r2SCAN+rVV10 gives Ca2Bi2Se5 [#62] a shear modulus of 11 GPa and a Young's modulus of 29 GPa.

r2SCAN+rVV10 gives Ag3ZnAl2 [#59] a shear modulus of 44 GPa and a Young's modulus of 116 GPa.

r²SCAN predicts that TiNb [#65] has a shear modulus of 33 GPa and a Young's modulus of 91 GPa. Experiment gives Ti0.5Nb0.5 (alloy, β, Im-3m) a Young's modulus of 85 GPa (polycrystal, annealed 800 °C, water quenched).

the free ion's multiplets predicts that NdNbO4 [C2/c] has a free f ion's effective moment at 300 K of 3.7 μB.

r²SCAN predicts that Sc2CoZn [#123] has a volume of 17.1 Å³/atom.

PET-MAD gives a (31-1)-oriented Ti2V2C3 surface [#12] an adsorption energy of whole CO by a learned potential, which relaxed the structures of -2.10 eV.

r²SCAN predicts that the (001) surface of Ba3Ti2O7 [I4/mmm] has a surface energy of 0.40 J/m2.

HSE predicts that ordered In0.25Al1.75Ge2O7 [#1] has a volume of 11.8 Å³/atom.

r²SCAN gives SrTi(PO4)2 [#15] a magnetic moment of 0.00 μB/atom.

r²SCAN predicts that CsSmW2O8 [#15] has a volume of 14.1 Å³/atom.

r²SCAN gives BaPd2Au3 [P6/mmm] an adsorption energy of H by r2SCAN of -0.58 eV.

r²SCAN predicts that Er3GaS6 [#36] (remark: 4f levels left out) has a calculated band gap of 2.50 eV. In the lab, it shows a band gap of 3.08 eV (powder, optical absorption edge).

HSE predicts that Sr11Cu12MgSc12Se36 [Imm2] has a calculated band gap with spin-orbit coupling of 1.42 eV.

r²SCAN predicts that CsNaS [#129] has a shear modulus of 12 GPa and a Young's modulus of 30 GPa.

HSE predicts that Ag2CuSbSe4 [#82] has a calculated band gap of 0.29 eV.

r²SCAN gives Hf3Ir4Al8 [Fm-3m] an energy of the cheapest swap of two unlike atoms of 1.83 eV.

GGA-PBEsol gives Ta2BS [#194] a density of 12.25 g/cm³, an energy above competing phases of 14 meV/atom and a states at Fermi level of 0.30 per eV per atom.

r2SCAN+rVV10 gives a (010)-oriented Ga2Te3 surface [#9] a semilocal electron affinity of 3.97 eV and a semilocal ionisation energy of 4.88 eV.

r2SCAN+rVV10 gives Sr8VMn15Sb16 [#8] a volume of 27.7 Å³/atom.

r²SCAN predicts that ordered Cd0.75Zn0.25Se [#215] has a density of 5.49 g/cm³, an energy above competing phases of 9 meV/atom and a cohesive energy of 2.63 eV/atom.

a hybrid's calculation of manganese's light (HSE06 ΔSCF on r2SCAN+U's structure, scaled to measurement) predicts that Ca2ZnF6 [#162] has an energy of Mn²⁺'s emission of 2.256 eV.

r2SCAN+rVV10 gives Cs3Na(O2)4 [I-42m] a density of 3.71 g/cm³, an energy above competing phases of 46 meV/atom and a cohesive energy of 3.13 eV/atom.

HSE06 (on a learned potential's structures, which DFT didn't relax again where its forces were small, with any size correction from that potential's own relaxations, and in HSE06's lattice) gives MnZrO3 [R-3] (ion: Cu, by: interstitial, directions: 1) a migration barrier for interstitial Cu along the easiest path, by HSE06 of 0.543 eV.

r²SCAN predicts that a (10-11)-oriented Hf3Ti2Ge3 surface [#193] has a work function of 3.64 eV.

r²SCAN predicts that ordered Ga0.5Al0.5N [#156] has a density of 4.75 g/cm³, an energy above competing phases of 9 meV/atom and a cohesive energy of 5.13 eV/atom.

r2SCAN+rVV10 predicts that Cd3Zn2TeS4 [Imm2] has a calculated band gap of 0.84 eV.

r²SCAN predicts that FeAl3 [#136] has a density of 3.73 g/cm³, an energy above competing phases of 19 meV/atom and a cohesive energy of 4.07 eV/atom. Experiment gives FeAl3 (C2/m) a density of 3.896 g/cm³.

r²SCAN predicts that Sc6Ni16Si7 [Fm-3m] has a bulk modulus of 176 GPa.

r²SCAN predicts that Ga2Si2O7 [#15] has a static dielectric constant of 7.4.

r2SCAN+rVV10 gives Sr5Bi2O2 [#123] a bulk modulus of 48 GPa.

r2SCAN+rVV10 predicts that Ag12Zn12PdIn11Se36 [Cm] has a largest atomic moment of 0.83 μB, a magnetisation of 0.00 T and a lead of parallel spins over the best other order of -26 meV per magnetic atom.

r2SCAN+rVV10 gives the (11-20) surface of Ca2Pt3O8 [R-3m] (atoms: as cut) a semilocal ionisation energy of 5.67 eV and a semilocal electron affinity of 4.25 eV.